hafnium germanate (HfGeO4) in Pmmm by PBEsol → computed band gap 1.21 eV
ScCu4In in F-43m, +2.4% uniaxial strain along [001], other dimensions held by r2SCAN → density of states within about 0.2 eV of the Fermi level 0.102 states/eV per atom, energy relative to the unstrained cell 4.946 meV/atom, uniaxial stress, positive in tension 4.467 GPa
ordered Sn0.4Si0.6 in Imm2 by PBEsol → density of states within about 0.2 eV of the Fermi level 0.078 states/eV per atom
Be3HgS3Se in R3m by BEEF-vdW (remark: without LO-TO splitting) → top optical phonon 608 cm-1
Rb2PdH2 in I4/mmm, on the lattice of Cs2PdH2 by HSE06 → computed smallest direct gap 1.970 eV
beryllium phosphide (Be3P2) in P63/mmc by HSE06 → computed smallest direct gap 2.747 eV
BaTiNb2O8 in P-3m1, uniaxial [11-20] strain of +3% by vdW-DF3-opt2 → computed band gap 2.94 eV
ordered Mg0.5Zn0.5O in Cmmm, +1.5% biaxial strain parallel to (001), zero out-of-plane strain by MS1 → computed smallest direct gap 2.354 eV; vs expt.: Mg0.5Zn0.5O (alloy, P63mc): band gap 4.5 eV (film)